Within MACE-MPA-0 (machine-learned potential), Cu2 Mg1 Se4 Si1 (Pmn2_1) (-2.4% uniaxial deformation along [010]) is found to have a cell volume per atom of 22.4 Å^3/atom. In the lab, unstrained Cu2 Mg1 Se4 Si1 (Pmn21) shows a volume of 21.98 Å³/atom (293 K, diffraction). Within PET-MAD-S 1.6 (machine-learned potential), As2 Ba1 Sc2 (I4/mmm) is found to have a cell volume per atom of 26.8 Å^3/atom. Within HSE12+SOC, half-Heusler CdCuSb is found to have a cell volume per atom of 21.1 Å^3/atom. TiAl7 (P2/m) was studied in DFT-PBEsol, where its cell volume per atom equals 16.1 Å^3/atom. Within DFT (r2SCAN), ZnCd3O4 (Pm-3m) is found to have a cell volume per atom of 12.3 Å^3/atom. Within hybrid DFT (HSE06), ordered W0.8Mo0.2 (Fmmm) is found to have a cell volume per atom of 15.7 Å^3/atom. BaGa3Si (I4mm) was studied in hybrid DFT (HSE06), where its cell volume per atom equals 22.0 Å^3/atom. Ba2 Pd1 (I4/mmm) was studied in DFT-PBEsol, where its cell volume per atom equals 37.3 Å^3/atom. ordered In2STe1.5Se0.5 (P1) (-2% (010) biaxial strain) was studied in DFT-PBEsol, where its cell volume per atom equals 30.4 Å^3/atom. ThO2 (thorium dioxide) (Fm-3m) (at 3 GPa) was studied in SCAN, where its cell volume per atom equals 14.4 Å^3/atom. Experimentally, ThO2 (Fm-3m) at ambient pressure has a volume of 14.63 Å³/atom (diffraction). Ca1 O6 Sn1 Ti2 (Amm2) was studied in WC, where its cell volume per atom equals 12.5 Å^3/atom. Within DFT (r2SCAN), Ti6C3N2 (C2/m) is found to have a cell volume per atom of 10.8 Å^3/atom. Within GFN1-xTB (tight binding), fcc copper (+2% uniaxial deformation along [110]) is found to have a cell volume per atom of 14.0 Å^3/atom. Experiment gives unstrained Cu (Fm-3m) a volume of 11.58 Å³/atom (diffraction). Within PET-OMAD-S (machine-learned potential), N1 Ru1 Ta1 (P4/nmm) is found to have a cell volume per atom of 11.8 Å^3/atom. Within DFT (r2SCAN), In2GaAlP4 (Pm) is found to have a cell volume per atom of 23.0 Å^3/atom. Within LAK, MgHgO2 (R-3m) (at 8 GPa) is found to have a cell volume per atom of 12.8 Å^3/atom. Within PET-OMat-S (machine-learned potential), ordered BaAg3Al0.5Ga1.5 (P-6m2) is found to have a cell volume per atom of 22.5 Å^3/atom. cubic strontium chloride (+2.4% (111) biaxial strain) was studied in DFT (r2SCAN), where its cell volume per atom equals 29.1 Å^3/atom. In experiments on unstrained SrCl2 (Fm-3m), the volume is 28.30 Å³/atom (diffraction). Within PBEsol+D4, Al2 S1 Se2 (Imm2) is found to have a cell volume per atom of 22.8 Å^3/atom. Ni2 Ta1 (Cmmm) was studied in BEEF-vdW, where its cell volume per atom equals 13.3 Å^3/atom. Experiment gives Ni2 Ta1 (I4/mmm) a volume of 13.11 Å³/atom (diffraction). Au4 Zn3 Zr1 (P4/mmm) was studied in AM05, where its cell volume per atom equals 16.3 Å^3/atom. stannite CZTS (+2.25% uniaxial deformation along [100]) was studied in N12, where its cell volume per atom equals 19.6 Å^3/atom. In the lab, unstrained Cu2ZnSnS4 (I-4) shows a volume of 20.02 Å³/atom (293 K, diffraction). Cu3 In2 Ni1 (P-3m1) (-1.2% (10-10) biaxial strain) was studied in DFT (r2SCAN), where its cell volume per atom equals 14.3 Å^3/atom. Within rigid-ion Morse (force field), SrSc2O4 (strontium scandate) (Fd-3m) is found to have a cell volume per atom of 14.4 Å^3/atom. Within DFT (LDA), Bi1 In2 P1 (I-42d) is found to have a cell volume per atom of 30.1 Å^3/atom. In1 Mg1 Pt1 (F-43m) was studied in DFT (r2SCAN), where its cell volume per atom equals 21.0 Å^3/atom. Within r2SCAN+SOC, Sb1 Ti1 Zr1 (I4mm) is found to have a cell volume per atom of 20.4 Å^3/atom. Within hybrid DFT (HSE06), O9 Pb3 Sn1 Ti2 (P4mm) is found to have a cell volume per atom of 13.9 Å^3/atom. Al1 Cu6 Ge1 (P-6m2) was studied in DFT (r2SCAN), where its cell volume per atom equals 12.2 Å^3/atom. As3 Ga2 In4 Sb3 (P3m1) was studied in DFT-PBEsol, where its cell volume per atom equals 29.5 Å^3/atom. Within MACE-MPA-0 (machine-learned potential), ordered ZnAl0.5Ga1.5O4 (R-3m) is found to have a cell volume per atom of 10.6 Å^3/atom. Ag1 Al3 Cu2 (P-3m1) was studied in BLYP, where its cell volume per atom equals 15.4 Å^3/atom.